{"compound": "NaBiGa2O6", "space_group": "R3", "method": "r2SCAN meta-GGA", "formation energy from the elements [eV per atom]": -1.61}
{"compound": "MoCoGe", "space_group": "F-43m", "method": "r2SCAN meta-GGA", "site magnetic moment (max.) [Bohr magnetons]": 0.54, "μ_0M_s [T]": 0.26, "abs((N_↑ − N_↓)/(N_↑ + N_↓)) at EF [%]": 95, "ferromagnetic stabilization energy relative to the lowest competing magnetic order [meV per magnetic atom]": 26}
{"compound": "Al2(HPO4)(H2PO4)(PO4)", "space_group": "P1", "method": "r2SCAN meta-GGA", "ε∞ (r2SCAN)": 2.14}
{"compound": "Al3CrO6", "space_group": "R3", "method": "DFT (PBE)", "B0 [GPa]": 225}
{"compound": "K2SrSn4", "space_group": "I4/mcm", "method": "r2SCAN meta-GGA", "calculated density [g/cc]": 4.00, "ΔE vs. competing phases [meV per atom]": 68, "cohesive energy [eV per atom]": 2.77, "electronic DOS g(EF) [per eV per atom]": 0.11}
{"compound": "LiVO2F2", "space_group": "P21/c", "method": "r²SCAN+U", "V/N [Å³/atom]": 10.3}
{"compound": "RbAg3Te2", "space_group": "C2/m", "method": "r²SCAN+rVV10", "V/N [Å³/atom]": 28.1, "experiment": "volume = 28.47 Å³/atom (diffraction)"}
{"compound": "Cu4Sc5O10", "space_group": "C2/m", "method": "DFT (PBE)", "V/N [Å³/atom]": 13.7}
{"compound": "Ta2NS2", "space_group": "R-3m", "method": "r²SCAN+rVV10", "formation energy from the elements [eV per atom]": -1.21}
{"compound": "Cs2CrSe2", "space_group": "Ibam", "method": "r²SCAN+rVV10", "calculated energy band gap [eV]": 0.76}
{"compound": "TaFe3B2", "space_group": "P6/mmm", "system": "spin-paired calculation", "method": "r2SCAN meta-GGA", "formation energy from the elements [eV per atom]": -0.13}
{"compound": "U3BC3", "space_group": "P4/nmm", "method": "r2SCAN meta-GGA", "site magnetic moment (max.) [Bohr magnetons]": 1.18, "μ_0M_s [T]": 0.05, "abs((N_↑ − N_↓)/(N_↑ + N_↓)) at EF [%]": 19, "ferromagnetic stabilization energy relative to the lowest competing magnetic order [meV per magnetic atom]": -21}
{"compound": "SrHf2O4F2", "space_group": "C2/c", "method": "r²SCAN+rVV10", "calculated density [g/cc]": 8.04, "ΔE vs. competing phases [meV per atom]": 83, "cohesive energy [eV per atom]": 7.09}
{"compound": "chromium antimony trisulfide", "space_group": "Pnma", "method": "r²SCAN+rVV10", "formation energy from the elements [eV per atom]": -0.71}
{"compound": "β-As2Te3", "space_group": "R-3m", "method": "DFT (PBE)", "magnetization M [μ_B/atom]": 0.00}
{"compound": "TlAgF6", "space_group": "P4/mnc", "method": "r2SCAN meta-GGA", "calculated density [g/cc]": 6.49, "ΔE vs. competing phases [meV per atom]": 25, "cohesive energy [eV per atom]": 2.84}
{"compound": "PtVO4", "space_group": "I41md", "method": "PBE+U", "calculated density [g/cc]": 8.06}
{"compound": "Cu2ScInS4", "space_group": "I-42m", "method": "HSE06 hybrid DFT", "calculated smallest direct gap [eV]": 2.19}
{"compound": "FeHf2Ta3O13", "space_group": "Cm", "method": "DFT (PBE)", "magnetization M [μ_B/atom]": 0.00}
{"compound": "NaMn3ZnAs3", "space_group": "R-3m", "method": "r2SCAN meta-GGA", "formation energy from the elements [eV per atom]": -0.36}
{"compound": "Tl4CdF6", "space_group": "I4/mmm", "method": "HSEsol", "calculated smallest direct gap [eV]": 4.05, "calculated density [g/cc]": 8.05, "ΔE vs. competing phases [meV per atom]": 22}
{"compound": "K3U4O12", "space_group": "P4/nmm", "method": "r²SCAN+U", "remark": "the magnetic order is undecided", "site magnetic moment (max.) [Bohr magnetons]": 0.92, "μ_0M_s [T]": 0.04, "ferromagnetic stabilization energy relative to the lowest competing magnetic order [meV per magnetic atom]": -11}
{"compound": "beryllium chromate", "space_group": "I-4", "method": "DFT (PBEsol)", "V/N [Å³/atom]": 16.4}
{"compound": "Sr2TiO3F2", "space_group": "P4/nmm", "method": "r2SCAN meta-GGA", "V/N [Å³/atom]": 14.0}